Computed values

| crystal | space group | case | method | result | observed |
|---|---|---|---|---|---|
| γ-titanium aluminide | - | uniaxial [100] strain of +2% | PBEsol | lattice constant c 4.004 Å; density 3.902 g/cm³; mean distance to the nearest neighbour 2.790 Å; shortest distance from Al to its first shell of neighbours 2.790 Å; longest distance from Al to its first shell of neighbours 2.852 Å; mean transverse strain -0.572 % | TiAl (tetragonal P4/mmm): a = 2.831, c = 4.067 Å (phase in multiphase Ta-doped Ti-Al alloy, XRD Rietveld refinement); unstrained TiAl (γ, tetragonal, P4/mmm): density 3.84 g/cm³ |
| PbSi₄C₅ | R3m | - | SevenNet-l3i5 (machine-learned potential) | energy of formation 0.23 eV per atom | - |
| indium monotelluride | - | 2D form | r2SCAN | ionization potential 5.65 eV | - |
| hafnium silicate | F4̄3m | uniaxial [111] strain of -1.2% | HSE06@PBE | computed smallest direct gap 6.407 eV | - |
| HgCdMg₃SSe₄ | Pm | (001) plane strained biaxially by +2.4%, remaining dimensions unchanged | PBEsol | mean electron mass 0.09 electron masses | - |
| Sn₃PbO₄ | - | 2D form | PW91 | energy of formation -1.32 eV per atom | - |
| diiron arsenide | P4/nmm | - | r2SCAN | density of states within about 0.2 eV of the Fermi level 0.728 states/eV per atom; spin polarisation near the Fermi level -32.79 %; largest spin moment on one atom 2.773 μB | ordered moment 1.28 μB (for Fe, 290 K, Fe I site) |
| IrCoPt₂Si₄ | Pm | - | PET-OMat-S (machine-learned potential) | shear modulus (Hill average) 87.49 GPa; Young's modulus (Hill average) 227.6 GPa; Poisson's ratio (Hill average) 0.301; longitudinal speed of sound in a polycrystal 5.289 km/s; transverse speed of sound in a polycrystal 2.824 km/s; elastic Debye temperature 387.3 K | - |
| MoAlB MAB phase | Cmcm | at 15 GPa | r2SCAN | lattice constant a 3.143 Å; lattice constant b 13.67 Å; lattice constant c 3.045 Å; density 6.789 g/cm³; mean distance to the nearest neighbour 2.124 Å; shortest distance from Al to its first shell of neighbours 2.263 Å | MoAlB (Cmcm): a = 3.212, b = 13.985, c = 3.102 Å (diffraction, on the paper's own axes); MoAlB (Cmcm) at ambient pressure: density 6.373 g/cm³ |
| Ga₅BAs₆ | P3m1 | - | PBEsol | shear modulus (Hill average) 43.70 GPa; Young's modulus (Hill average) 110.1 GPa; elastic constant C11 135.6 GPa; elastic constant C12 48.92 GPa; elastic constant C13 38.84 GPa; elastic constant C33 163.0 GPa | - |
| ZrSSe | P3m1 | uniaxial [112̄0] strain of +1.2% | PBE+D3(BJ) | energy relative to the unstrained cell 1.134 meV/atom; uniaxial stress, positive in tension 1.345 GPa | - |
| GeBiInTe₄ | - | 2D form, ε_biax = -0.5% in plane | PBE | mean electron mass 0.24 electron masses | - |